## ZnSnO2 [P4/nmm]
MACE-MPA-0+D3(BJ) (machine-learned potential) results
average volume per atom: 14.9 A^3/atom

## anatase TiO2, +3% (001) biaxial strain
GFN1-xTB (tight binding) results
average volume per atom: 10.4 A^3/atom
expt.: unstrained TiO2 (I41/amd): volume 11.17 Å³/atom (diffraction)

## delta-HfN
LAK results
average volume per atom: 11.7 A^3/atom
expt.: volume 11.53 Å³/atom (diffraction)

## TaIrNi [Pnma]
PBEsol results
average volume per atom: 14.2 A^3/atom

## InGa2AlSb4 [P1], P1 ordering, 60% unlike pairs
PET-OMat-S (machine-learned potential) results
average volume per atom: 31.6 A^3/atom

## TaNi3 [Fm-3m]
PBEsol results
average volume per atom: 12.1 A^3/atom
expt.: TaNi3 (Pmmn): volume 12.22 Å³/atom (diffraction)

## LiYCu4 [F-43m], -0.75% uniaxial deformation along [110]
LDA results
average volume per atom: 13.9 A^3/atom

## HfWMo2N4 [C2/m], +2% (001) biaxial strain
SevenNet-l3i5 (machine-learned potential) results
average volume per atom: 10.9 A^3/atom